DFT results

compound & symmetry & case & theory & remark & result & measured \\
\hline
InSn$_2$Te$_4$ & I-42d & (110) face, 3.7 Å thick & MS-PBEl & doubtful: it includes the strain energy of another functional's geometry & E$_{surf}$ 0.19 J m-2 & - \\
ScPd$_2$Pb & Fm-3m & - & OFR2 & - & E$_f$ -0.67 eV/atom & - \\
glaserite-type Rb$_{1.5}$Na$_{0.5}$RuO$_4$ & - & neutral oxygen vacancy (2-fold site), 42-atom supercell & r2SCAN & - & avg. 1NN radial relaxation around the defect (+ outward, − inward) 0.296 Å; maximum host-atom displacement 0.296 Å & - \\
C54 TiSi2 & Fddd & - & r2SCAN & - & E$_f$ -0.52 eV/atom & formation enthalpy = -42.9 kcal/mol (298 K) \\
Sr$_2$NF & - & slab model of the (001) surface, around 13 Å in thickness & HISS+SOC & - & E$_{vac}$ − E$_{CBM}$ 1.14 eV & - \\
Rb$_4$PtAs$_2$ & R-3m & tellurium dopant on an arsenic site, on 1 of 8 sublattice sites & r2SCAN+SOC & - & mean density of states in a window of roughly ±0.4 eV centred on E$_F$ 0.614 states/eV per atom & - \\
RbNaPb2As2 & P3m1 & (11-20) surface, 8.5 Å film & HSE06 & - & E$_{surf}$ 0.37 J m-2 & - \\
CaPd$_{12}$ & P6/mmm & - & PET-OMAD-S (machine-learned potential) & - & elastic tensor component C$_{44}$ 26.39 GPa; Voigt-Reuss-Hill Poisson ratio ν$_{VRH}$ 0.387 & - \\
SrAuCuGe$_2$ & I-4m2 & (100) face, 6.5 Å thick & HSEsol & - & mean density of states in a window of roughly ±0.2 eV centred on E$_F$ 0.359 states/eV per atom & - \\
ordered In$_{0.2}$Al$_{0.8}$P$_{0.4}$As$_{0.6}$ & Cm & (010) face, 4.0 Å thick & PBEsol & - & VBM depth below vacuum 5.69 eV & - \\
PoSe$_3$ & Im-3m & (001) face, 8.8 Å thick & r2SCAN & - & vacuum work function 4.45 eV & - \\
In$_2$GaAs$_2$Sb & Pmm2 & sulfur dopant on an arsenic site (site 3 of 4), on 1 of 8 sublattice sites & r2SCAN & - & unit cell dimension a 4.323 Å; lattice parameter b 4.348 Å; lattice constant c 18.37 Å; average distance from the dopant site to its 4 nearest neighbors 2.663 Å; change in average atomic volume 0.533 % & - \\
Tl$_3$OAt & P6$_3$/mmc & neutral hydrogen at an interstitial site, 30-atom supercell & SOGGA11 & doubtful & calculated width of the largest electronic gap close to E$_F$ 0.421 eV & - \\
HfSeHBr & R3m & ultrathin sheet, 2L & HSE06+D3(BJ) & - & CBM effective mass 0.38 m_0 & - \\
Nb$_3$Mo$_9$Al$_4$ & P-4m2 & neutral molybdenum vacancy (site 3 of 3), 32-atom supercell & HSE06 & - & mean density of states in a window of roughly ±0.4 eV centred on E$_F$ 0.432 states/eV per atom & - \\
Ba$_2$VN$_3$ & Cmce & arsenic dopant on a nitrogen site (site 2 of 3), on 1 of 12 sublattice sites & HSE06 & - & substitution energy 0.78 eV & - \\
Sr$_3$Co$_2$O$_4$Cl$_2$ & - & slab model of the (101) surface, roughly 8 Å in thickness, outermost Co sites occupied by Fe & PBEsol & - & net magnetic moment μ 0.51 Bohr magnetons per atom & - \\
LaYbO3 & Pnma & - & MACE-MPA-0 (machine-learned potential) & - & V/N 15.1 Å³ per atom & LaYbO3 (Pna21): volume = 14.65 Å³/atom (diffraction) \\
SrAuP & P-6m2 & (11-20) face, 4.3 Å thick & HSE06 & doubtful: it includes the strain energy of another functional's geometry & E$_{surf}$ 0.82 J m-2 & - \\
FeGa$_4$ & Im-3m & neutral iron vacancy, 25-atom supercell & r2SCAN & - & avg. 1NN radial relaxation around the defect (+ outward, − inward) -0.090 Å; maximum host-atom displacement 0.092 Å & - \\
ScZrGe$_4$ & Amm2 & (010) face, 7.6 Å thick & r2SCAN & - & vacuum work function 4.41 eV & - \\
orthorhombic CsMnO4 & Pnma & (001) surface, 7.9 Å film & HISS+SOC & - & calculated VBM–CBM gap 4.31 eV & - \\
CV$_2$ & Pbcn & (110) face, 3.5 Å thick & HSEsol & - & vacuum work function 3.53 eV & - \\
Mg6RhAg2 & P-3m1 & - & PBEsol+DMFT & - & max. long-lived d moment (PM state) 0.040 μB; maximum instantaneous local moment of a d shell 0.891 μB; quasiparticle mass enhancement 1.023 & - \\
RhPSe & P213 & - & AM05 & - & calculated minimum direct band gap 1.457 eV & - \\
TaPt & Pmma & (110) surface, 9.5 Å film & r2SCAN+rVV10 & - & E$_{surf}$ 2.91 J m-2 & - \\
HfIrIn & P-62m & - & HSE06 & doubtful: it includes the strain energy of another functional's geometry & E$_f$ -0.76 eV/atom & - \\
Ba4As2O & I4mm & (100) surface, 5.1 Å film & r2SCAN & - & E$_{surf}$ 0.39 J m-2 & - \\
HfPt$_2$Ni & P4/mmm & iron dopant on a hafnium site, on 1 of 8 sublattice sites & PBEsol & - & substitution energy 2.97 eV & - \\
FeZn$_6$ & Fm-3m & manganese dopant on an iron site, on 1 of 4 sublattice sites & r2SCAN & - & mean density of states in a window of roughly ±0.4 eV centred on E$_F$ 0.343 states/eV per atom; spin polarization near E$_F$ -10.70 %; M$_{tot}$ per cell 5.396 μB; maximum local spin moment 2.549 μB & - \\
ordered Ge$_{0.5}$Si$_{0.5}$C & Ama2 & (100) face, 7.9 Å thick & r2SCAN & - & ⟨d$_{NN}$⟩ 1.685 Å; extent of the slab's atomic coordinates along the surface normal 7.553 Å; shortest interatomic distance 1.286 Å & - \\
LaYRu2Zn & Cm & Ti substituting for Y, 1 in 6 & PBEsol & - & mean density of states in a window of roughly ±0.4 eV centred on E$_F$ 0.785 states/eV per atom & - \\